First-principles data

Chevrel-phase NaMo6Se8; PBEsol; volume per atom: 20.2 A^3/atom; vs observed: volume 20.66 Å³/atom (300 K, diffraction)
ZrTi5N6 [C2/m, no. 12], +1.2% strain applied along the [100] axis; PBE; longest N bond length in the first coordination shell: 2.233 angstrom; average lateral strain: -0.300 %
Nb7Mn6B6C2 [P6/m]; PBE; magnetic moment: 0.00 μB/atom
ordered WS0.5Se1.5 [P-6m2, no. 187]; rev-vdW-DF2; volume per atom: 19.9 A^3/atom